First-principles data

Within GFN1-xTB (tight binding), 2H-SiGe (biaxially strained by +0.8% in the (10-10) plane) is found to have a lowest ω_opt(Γ) (< 0 if imaginary) of 64.39 cm⁻¹.
TaHfSe4 in P2/m was studied in PBE+D3(BJ), where its average distance from the Hf site to its 6 nearest neighbors equals 2.653 angstrom.
Experimentally, unstrained ZnGeN2 (Pna21) has a highest zone-centre phonon of 785.9 cm⁻¹ (single crystal, polarized micro-Raman). ZnGeN2 in P3m1 (on the lattice of ZnSiN2) was studied in LDA (remark: without LO-TO splitting), where its maximum zone-center phonon frequency (no LO-TO splitting) equals 865 cm⁻¹.
Within PBE, MgZnSSe in P3m1, trigonal (biaxially strained by -2% in the (0001) plane) is found to have an a-axis lattice constant of 3.957 angstrom, a lattice parameter c of 26.84 angstrom, a ρ of 3.663 g/cm3, an average nearest-neighbor distance of 2.428 angstrom, a smallest first-neighbour distance of magnesium of 2.434 angstrom and a maximum first-shell bond length around magnesium of 2.582 angstrom.
Na2Be3S4 in P-6m2, hexagonal (biaxially strained by +1.2% in the (0001) plane) was studied in PBEsol, where its strain-induced change in total energy equals 2.546 meV/atom and its average in-plane stress (tensile positive) equals 1.812 GPa.
Within PBEsol, MnFe2 in Fmmm, orthorhombic (biaxially strained by -4.5% in the (001) plane) is found to have a maximum first-shell bond length around manganese of 2.429 angstrom and an out-of-plane strain ε⊥ for the (001) orientation of 3.116 %.
Experimentally, TiNi2Al (Fm-3m) has a = 5.85 Å (L2_1 (Heusler)) and a density of 6.38 g/cm³ (DO3). Within PBEsol, β′-TiNi2Al is found to have an a-axis lattice constant of 5.826 angstrom, a ρ of 6.457 g/cm3 and an average nearest-neighbor distance of 2.523 angstrom.
Within LDA, L10 PtPd in P4/mmm, tetragonal (biaxially strained by -0.75% in the (001) plane) is found to have a DOS within ~0.2 eV of EF of 1.918 states/eV per atom and an avg. Fermi velocity vF of 3.266 10⁵ m/s.
Within PBE, Pb5Hf4ZrO15 in Cmm2, orthorhombic (under biaxial strain of +2% in the (001) plane, other dimensions fixed) (remark: doubtful) is found to have a strain-induced change in total energy of 10.30 meV/atom.
Within SevenNet-0+D3(BJ) (machine-learned potential), Mg2GeHfO6 in R3 is found to have an elastic modulus C44 of 71.12 GPa, a νH of 0.286, an aggregate compressional wave velocity VP of 6.429 km s⁻¹, a speed of sound (shear waves, polycrystal) of 3.522 km s⁻¹ and an elastic-constant Debye temperature TD of 531.2 K.
Ti4NbN5 in R-3m, rhombohedral was studied in WC, where its DOS within ~0.2 eV of EF equals 0.426 states/eV per atom.
Within rev-vdW-DF2, ZrTaTe4 in P-3m1 (+1.5% uniaxial strain along [11-20], other dimensions held) is found to have a DOS within ~0.2 eV of EF of 0.573 states/eV per atom.